First-principles data

tetragonal MgSn2Cd3O6 (P4mm)
functional: rVV10
energy of formation: -1.23 eV/atom

rutile HfO2
functional: DFT-LDA
remark: doubtful: it includes the strain energy of another functional's geometry
energy relative to the P21/c structure: 75.82 meV/atom

monoclinic Ta4Pb3Ba3S16 (C2/m)
functional: GGA-PBE
remark: doubtful
hole mass (harmonic mean over directions): 1.642 m_e

monoclinic SnTi5C6 (C2/m)
functional: GFN1-xTB (tight binding)
remark: without LO-TO splitting
top optical phonon: 688 cm-1

trigonal SnCdAg2 (P3m1)
functional: r²SCAN+rVV10
density of states within about 0.2 eV of the Fermi level: 0.329 states/eV per atom
mean Fermi velocity: 9.317 10⁵ m/s

wurtzite CdSe (P63mc)
functional: WC
mean electron mass: 0.05 m_e
expt.: electron mass = 0.13 m_e (mean value)

tetragonal RuSmSi (P4/nmm), (001) in-plane biaxial strain of +1.6%
functional: MACE-MPA-0 (machine-learned potential)
energy relative to the unstrained cell: 6.622 meV/atom
mean in-plane stress, positive in tension: 3.288 GPa

Ru4GeSi3 (R3)
functional: GGA-PBE
remark: doubtful: the gap is so narrow that the bands may be inverted
mean electron mass: 1.02 m_e

trigonal Bi2Ag3PS6 (P-3m1)
functional: PET-OMat-S (machine-learned potential)
energy of formation: -0.09 eV/atom

Ge3Sn (P-6m2)
functional: GGA-PBE
shear modulus (Hill average): 34.22 GPa
Young's modulus (Hill average): 83.78 GPa
elastic constant C11: 98.30 GPa
elastic constant C12: 31.04 GPa
elastic constant C13: 20.36 GPa
elastic constant C33: 115.5 GPa

cubic perovskite CsGeI3
functional: GGA-PBEsol
remark: doubtful: the gap is so narrow that the bands may be inverted
hole mass (harmonic mean over directions): 0.029 m_e

HgSe (P3221)
functional: rSCAN
volume: 27.6 Å³/atom
expt.: HgSe (F-43m): volume = 28.07 Å³/atom (diffraction)

antiperovskite GaCr3N, (001) in-plane biaxial strain of -2.4%
functional: GGA-PBE
lowest optical phonon at the zone centre (negative if imaginary): 95.31 cm⁻¹

SrAg2As2 (P4/nmm)
functional: GGA-PBE
volume: 22.8 Å³/atom

rhombohedral LiF2H (R-3m), (0001) in-plane biaxial strain of -1%
functional: GW (G0W0@PBE)
calculated band gap: 12.36 eV

orthorhombic Mn2Pb2PAs (Pmm2)
functional: GGA-PBE
net moment: 0.00 μB/atom